C10H8N6 (space group P21/c, no. 14), sheared by +2.25% between the [100] and [010] axes
functional: HSE06+D3
computed energy gap: 4.03 eV

Sc2Ir3Pb2 (space group R3m)
functional: optB88-vdW
computed energy gap: 0.00 eV

AuCs2CuTe2 (space group C2/m, no. 12), at the lattice parameters of Rb2AuCuTe2
functional: SCAN
computed minimum direct band gap: 1.562 eV

C7H5Bi (space group Pc, no. 7)
functional: LDA
direction-averaged hole mass mh (harmonic mean): 0.572 m_e

Li3LaAs2 (space group P-3m1)
functional: M06-SX
computed energy gap: 0.94 eV

CaCr2O5 (space group P21/m), on the lattice of SrCr2O5
functional: HSEsol
net spin moment: 0.00 μB per atom

carbon disulphide (CS2) (space group Cmce, no. 64), under 2 GPa pressure
functional: HSE06+D3
lattice constant a: 5.967 angstrom
b lattice parameter: 5.196 angstrom
lattice constant c: 8.864 angstrom
theoretical density: 1.840 g/cc
mean nearest-neighbor separation: 1.540 angstrom
smallest first-neighbour distance of carbon: 1.540 angstrom
lab value: CS2 (Cmce): a = 6.344, b = 5.524, c = 8.997 Å (single crystal, 143 K, single-crystal X-ray diffraction, on the paper's own axes); CS2 (Cmce) at ambient pressure: density 1.554 g/cm³

C2PbSi (space group Pmm2, no. 25), under 2 GPa pressure
functional: r2SCAN+rVV10
electronic density of states near the Fermi level (within about 0.2 eV): 0.306 states/eV per atom

Fe3GaN (space group Cmcm), +1.5% biaxial strain in the (001) plane
functional: r2SCAN
longest center-to-vertex distance in the Ga coordination polyhedron: 2.873 angstrom
lattice strain Δd/d0 of the (001) planes: -0.851 %

O3PbZn2 (space group Immm, no. 71)
functional: LDA
remark: doubtful
direction-averaged hole mass mh (harmonic mean): 0.913 m_e

Rh3Zn (space group Imm2, no. 44), under biaxial strain of +1.5% in the (100) plane
functional: r2SCAN
mean atomic volume: 13.9 A^3/atom

Co4InPt (space group P-6m2, no. 187)
functional: PBEsol
electronic density of states near the Fermi level (within about 0.2 eV): 1.295 states/eV per atom
spin polarization near the Fermi level: -64.71 %
maximum spin magnetic moment on a single atom: 1.649 Bohr magnetons